{"formula": "SnTi2", "sg": "P63/mmc", "case": "at 10 GPa", "xc": "revPBE", "remark": "doubtful", "average DOS within approximately ±0.2 eV of the Fermi level [states/eV per atom]": 0.454}
{"formula": "thallium gallium telluride", "sg": "R-3m", "xc": "DFT (PBEsol)", "lowest ω_opt(Γ) (< 0 if imaginary) [cm^-1]": 54.38}
{"formula": "boron arsenide", "sg": "P63/mmc", "case": "-1.5% biaxial strain in the (0001) plane", "observed": "unstrained BAs (zinc blende, F-43m): highest zone-centre phonon 698 cm⁻¹ (single crystal, 294 K, Raman spectroscopy)", "xc": "DFT-LDA", "remark": "without LO-TO splitting", "highest optical phonon frequency at Γ [cm^-1]": 898}
{"formula": "gamma-platinum dibismuthide", "case": "+2.4% biaxial strain in the (0001) plane", "xc": "PW91", "average DOS within approximately ±0.2 eV of the Fermi level [states/eV per atom]": 0.503}
{"formula": "ordered Si0.5Ge0.5O2", "sg": "Cmmm", "xc": "GW (G₀W₀@LDA)", "calculated band gap [eV]": 5.00}
{"formula": "Ga3PSb2", "sg": "C2221", "xc": "B3LYP", "calculated band gap [eV]": 1.18}
{"formula": "4H-elemental silver", "sg": "P63/mmc", "xc": "PW91", "average DOS within approximately ±0.2 eV of the Fermi level [states/eV per atom]": 0.277, "mean magnitude of the group velocity on the Fermi surface [10⁵ m/s]": 13.76}
{"formula": "Hf2CaBaO6", "sg": "P4mm", "case": "P4mm order with 33% unlike pairs", "xc": "MACE-MPA-0 (machine-learned potential)", "energy relative to the I4mm ordering [meV per atom]": 10.76}
{"formula": "B2 SiRu", "case": "at 3 GPa", "xc": "DFT (PBEsol)", "average volume per atom [Å3/atom]": 12.2}
{"formula": "ordered In0.75Al0.25As", "sg": "Cc", "xc": "DFT (r2SCAN)", "average volume per atom [Å3/atom]": 26.9}
{"formula": "Cu9NiPt2", "sg": "P4/mmm", "xc": "EAM (force field)", "average volume per atom [Å3/atom]": 11.7}
{"formula": "As2SeTe2", "sg": "R3m", "xc": "PBE+D4", "remark": "without LO-TO splitting", "highest optical phonon frequency at Γ [cm^-1]": 211}
{"formula": "ZrS2", "sg": "P42/nmc", "xc": "DFT (PBEsol)", "calculated min. direct gap [eV]": 0.795}
{"formula": "RbCs5Br6", "sg": "P2/m", "case": "-1.6% uniaxial strain along [100]", "xc": "DFT (PBE)", "calculated band gap [eV]": 4.18}
{"formula": "NiCrB8", "sg": "C2/m", "xc": "PET-OMat-S (machine-learned potential)", "GH [GPa]": 154.8, "Young's modulus E in the Hill approximation [GPa]": 382.0, "Voigt-Reuss-Hill Poisson ratio ν_VRH": 0.234, "longitudinal sound velocity vl (polycrystalline) [km s⁻¹]": 10.14, "polycrystalline shear wave velocity [km s⁻¹]": 5.972, "Debye temperature from elastic constants [K]": 1005}
{"formula": "layered hexagonal AlN", "sg": "P63/mmc", "case": "started as P63/mmc", "observed": "AlN (P63mc): volume 10.43 Å³/atom (diffraction)", "xc": "DFT (PBEsol)", "average volume per atom [Å3/atom]": 9.8}